Simulation summary

Crystal  Symmetry  System  Theory  Remark  Result  expt.
hexagonal Ca1 Eu1  P-6m2  (11-20) slab, film 9.7 angstroms in thickness  DFT (PBE)  doubtful  electronic density of states near the Fermi level (within about 0.2 eV) 1.514 states/eV per atom; spin polarization near EF 38.97 %  -
monoclinic Pt1 S4 Sn1  P2/m  isolated sheet, layer count 3  PBE+D3(BJ)  -  CBM depth below vacuum 4.92 eV  -
stishovite (silicon(IV) oxide)  -  (100) slab, film 18.9 angstroms in thickness  non-SCC DFTB (tight binding)  -  γ_surf 0.88 J/m²  SiO2 (phase not stated): mean surface energy = 0.2577 J/m² (powder, filler surface in air, sum of dispersion and polar components, gravimetric wetting measurement)
orthorhombic Ge2 N2 O1  Cmc2_1  -  mBJ  -  calculated band-gap energy 4.30 eV  -
rutile CrO2  P42/mnm  (001) surface, 4.4 Å film  WC  doubtful: it includes the strain energy of another functional's geometry  γ_surf 1.84 J/m²  -
orthorhombic ordered W0.5Mo0.5  Cmmm  (100) slab, film 9.4 angstroms in thickness  DFT (PBEsol)  -  γ_surf 3.93 J/m²  -
trigonal ordered Sc0.25Ga0.5Al0.25N  P3m1  Mg dopant on a Sc site, 1/4 substitution  DFT (PBE)  -  a-axis length 3.247 Å; lattice constant c 10.62 Å; average distance from the dopant site to its 4 nearest neighbors 2.062 Å; volume change per atom -0.549 %  -
beta-cobalt metal  -  (001) slab, film 19.1 angstroms in thickness  r2SCAN meta-GGA  doubtful: it includes the strain energy of another functional's geometry  γ_surf 2.49 J/m²  Co (Fm-3m): mean surface energy = 2.282 J/m² (high temperature, near melting point)
Pb2SSe  R-3m  neutral Pb vacancy, 28-atom cell  DFT (PBEsol)  -  average outward breathing displacement of the defect's nearest neighbours 0.119 Å; maximum atomic displacement in the host lattice 0.177 Å  -
orthorhombic ordered W0.5Mo0.5O3  Pmc2_1  isolated sheet, 1-layer  RPBE  doubtful  VBM depth below vacuum 8.61 eV  -
W3Ge2Si4  C2/m  (010) surface, 9.1 Å film  SCAN  -  workfunction 4.42 eV  -
tetragonal tin(IV) oxide  I4/m  (100) slab, film 16.0 angstroms in thickness  PBEsol+D3(BJ)  doubtful: it includes the strain energy of another functional's geometry  γ_surf 1.04 J/m²  -
tetragonal strontium hafnium oxide  -  -  DFT (PBE)  -  volume per atom 13.9 Å³ per atom  -
CoNiSi4  C2/m  -  DFT (PBE)  -  volume per atom 13.0 Å³ per atom  -
CdI2-type nickel(IV) oxide  -  isolated sheet, 1-layer  HSE06 hybrid DFT  -  VBM depth below vacuum 9.82 eV  -
monoclinic scandium orthoniobate  Pc  -  DFT (PBEsol)  -  ρ_calc 5.206 g/cm3; mean nearest-neighbour (NN) spacing 1.977 Å; a-axis length 4.990 Å; unit-cell parameter b 5.070 Å; lattice constant c 5.157 Å; angle between the a and c axes of the conventional cell 99.25 deg  -
monoclinic Ag6 Cu1 Li1 O4  C2  As dopant on an O site, 1/8 substitution  DFT (PBE)  doubtful  ΔE_sub 1.34 eV  -
α-tin(II) oxide  P4/nmm  isolated sheet, 1-layer  PBE+D3(BJ)  -  cleavage energy 0.55 J/m²  -
orthorhombic Al4 Ta1 Ti1  Amm2  (010) slab, film 3.9 angstroms in thickness  DFT-LDA  -  γ_surf 2.07 J/m²  -
MgTiO3  C2/m  -  SevenNet-l3i5+D3(BJ) (machine-learned potential)  -  formation energy -2.97 eV/atom  MgTiO3 (R-3): formation enthalpy = -1570 kJ/mol (298 K, Kubaschewski's thermochemical tables)
monoclinic In3 S8 Sb3 Se1  Cm  -  PBE+D3(BJ)  -  formation energy -0.49 eV/atom  -
cubic ordered Rb0.5K0.5ZnF3  Fm-3m  -  PW91  doubtful  hole eff. mass (directional harmonic avg.) 1.157 m₀  -
GaAl2P2As  Imm2  (100) surface, 11.7 Å film  HSE06@PBE  -  calculated direct band gap 2.117 eV  -
ZnSiN2  P3m1  -  DFT (PBE)  -  formation energy -0.43 eV/atom  -